{"compound": "Cd3HgZn2Te6", "space_group": "P3m1", "method": "r²SCAN+rVV10", "calculated minimum direct band gap [eV]": 0.694}
{"compound": "Sr3Sc2Ag2O5Se2", "space_group": "I4/mmm, #139", "method": "DFT-HSE06", "calculated minimum direct band gap [eV]": 2.340, "lab value": "band gap 2.4 eV (polycrystal, 295 K, diffuse reflectance)"}
{"compound": "ScIn2N3", "space_group": "P-3m1, #164", "system": "-1% biaxial strain in the (0001) plane", "method": "GW (G₀W₀@HSE06)", "calculated minimum direct band gap [eV]": 2.320}
{"compound": "Li2H6PtO6", "space_group": "P-3", "system": "-0.75% biaxial strain in the (0001) plane", "method": "B1WC", "calculated minimum direct band gap [eV]": 4.409}
{"compound": "KLi2LaP2", "space_group": "P-3m1, #164", "method": "evGW@r²SCAN", "calculated minimum direct band gap [eV]": 2.529}
{"compound": "CsRbK2ZnP2", "space_group": "R3m, #160", "method": "DFT-HSE06", "calculated minimum direct band gap [eV]": 1.558}
{"compound": "LiScAuTl", "space_group": "F-43m", "method": "mBJ", "calculated minimum direct band gap [eV]": 0.970}
{"compound": "CsScTe2", "space_group": "P6_3/mmc, #194", "method": "r²SCAN+D3(BJ)", "calculated minimum direct band gap [eV]": 1.725}
{"compound": "tetragonal SiS2", "space_group": "I-42d", "system": "+1.6% biaxial strain in the (001) plane", "method": "DFT-HSE06", "calculated minimum direct band gap [eV]": 4.434}
{"compound": "Be2PN3", "space_group": "Cmc2_1, #36", "system": "-0.75% uniaxial strain along [001]", "method": "DFT (LDA)", "calculated minimum direct band gap [eV]": 5.272}
{"compound": "LaH2I", "space_group": "R-3m, #166", "method": "LDA (VWN)", "calculated minimum direct band gap [eV]": 2.373}
{"compound": "Sn2ZrF8", "space_group": "C2/m, #12", "method": "DD-RSH-CAM", "calculated minimum direct band gap [eV]": 6.877}
{"compound": "NaMgBN2", "space_group": "I-4m2, #119", "method": "DFT-PBEsol", "calculated minimum direct band gap [eV]": 2.809}
{"compound": "Ca2PF", "space_group": "Pmmn, #59", "system": "+3% biaxial strain in the (001) plane, other dimensions held", "method": "DFT-HSE06", "calculated minimum direct band gap [eV]": 2.036, "elastic strain energy [meV/atom]": 16.05, "average in-plane stress (σxx + σyy)/2 (tensile > 0) [GPa]": 3.743}
{"compound": "ordered Ga0.5Al0.5N", "space_group": "Pmc2_1, #26", "system": "-2% biaxial strain in the (001) plane", "method": "vdW-DF", "calculated minimum direct band gap [eV]": 3.441}
{"compound": "MgCdHg2Se4", "space_group": "Cm", "method": "SCAN", "calculated minimum direct band gap [eV]": 0.199}